First-principles data

| Formula | Symmetry | Case | Functional | Remark | Result | experiment |
|---|---|---|---|---|---|---|
| Ta₃VO₁₀ | No. 38 | - | r²SCAN | - | energy of formation -2.8 eV/atom | - |
| 2H-niobium(IV) telluride | No. 194 | - | rVV10 | - | volume 28 Å³/atom | NbTe2 (C2/m): volume = 26.20 Å³/atom (diffraction) |
| NiCu4 | R-3m | -2.4% uniaxial strain along [0001] | GGA-PBEsol | doubtful | mean transverse strain 0.626 % | - |
| ilmenite-type MnNiO₃ | No. 148 | - | GGA-PBEsol | - | net moment 0.2 μB/atom | saturation moment per atom = 0.088 μB (298 K, room temperature, not ground state) |
| SnSi₅ | No. 12 | - | HSE06@PBE | - | calculated band gap 0.7 eV | - |
| Si3CGe2 | P3m1 | +3% biaxial strain in the (0001) plane, other dimensions held | GGA-PBEsol | - | density of states within about 0.2 eV of the Fermi level 0.105 states/eV per atom | - |
| Ca4PtO6 | R-3c | - | GGA-PBEsol | - | energy of formation -2.5 eV/atom | - |
| AgAu₂Sn | No. 25 | uniaxially strained by +2.4% along [010] | GGA-PBEsol | - | density of states within about 0.2 eV of the Fermi level 0.288 states/eV per atom | - |
| Pb₂Sb₂O₅ | No. 164 | - | HSEsol | - | calculated band gap 0.5 eV | - |
| Pb₂BiTaO₆ | No. 25 | - | vdW-DF-cx | - | mean electron mass 0.52 m_e | - |
| Al₅GaP₆ | No. 157 | - | GGA-PBE | - | energy of formation -0.6 eV/atom | - |
| Mg₂ZrTiO₆ | No. 123 | - | SevenNet-l3i5 (machine-learned potential) | - | elastic constant C44 45.14 GPa; Poisson's ratio (Hill average) 0.323; longitudinal speed of sound in a polycrystal 8.373 km/s; transverse speed of sound in a polycrystal 4.280 km/s; elastic Debye temperature 611.8 K | - |
| hcp Au | P63/mmc | started as hcp | RPBE | - | density of states within about 0.2 eV of the Fermi level 0.293 states/eV per atom; mean Fermi velocity 13.54 10⁵ m/s | - |
| HT-clinoenstatite magnesium metasilicate | - | (001) biaxial strain, ε = -3% | r²SCAN | - | volume 10 Å³/atom | unstrained MgSiO3 (Pbca): volume = 10.42 Å³/atom (diffraction) |
| LiMnOF3 | P21 | - | PBE+U | - | net moment 0.5 μB/atom | - |
| Ba₂LaNi₃O₇ | No. 47 | - | r²SCAN | - | net moment 0.4 μB/atom | - |
| AlInGa₂O₆ | No. 164 | (101̄0) biaxial strain, ε = +0.75% | r²SCAN | doubtful: it includes the strain energy of another functional's geometry | energy relative to the unstrained cell 3.168 meV/atom | - |
| In4GaAlAs6 | Cm | at 3 GPa | RPBE | - | calculated smallest direct gap 0.398 eV | - |
| WPtS₄ | No. 10 | external pressure of 0.5 GPa | r²SCAN+rVV10 | - | volume 19 Å³/atom | - |
| GdMn2GeC | Cmcm | - | PBE+U | - | volume 15 Å³/atom | - |
| zinc metasilicate (ZnSiO₃) | No. 72 | uniaxially strained by +1.5% along [100] | r²SCAN | - | hole mass (harmonic mean over directions) 1.635 m_e; energy relative to the unstrained cell 0.432 meV/atom; uniaxial stress, positive in tension 0.679 GPa | - |
| Hf2Nb2CrN5 | I4/mmm | +2.4% biaxial strain in the (001) plane, other dimensions held | r²SCAN | - | density of states within about 0.2 eV of the Fermi level 0.413 states/eV per atom; spin polarisation near the Fermi level 6.07 %; largest spin moment on one atom 3.073 μB | - |
| MnAs2FeO6 | R3m | - | SevenNet-l3i5 (machine-learned potential) | - | lowest optical phonon at the zone centre (negative if imaginary) -195.6 cm⁻¹ | - |
| BaNi₂Si₂O₈ | No. 164 | - | PBE+U | - | net moment 0.0 μB/atom | - |